DFT results

At the GGA-PBEsol level, the (001) facet of Fe in Fm-3m (9.1 Å thick) (remark: doubtful) shows a work function of 4.89 eV. Measurements on Fe (Im-3m) find a work function of 4.67 eV ((001) face).